Simulation summary

| Formula | Space group | System | Functional | Result | observed |
|---|---|---|---|---|---|
| magnesium zinc oxide MgZnO₂ | Pmma, #51 | (100) slab, 14.8 Å thick film | DFT-HSE06 | electron affinity 2.05 eV | - |
| KAgF3 | Pm-3m | - | DFT-PBEsol | volume 15.9 Å³/atom | KAgF3 (Cmmm): volume = 16.10 Å³/atom (diffraction) |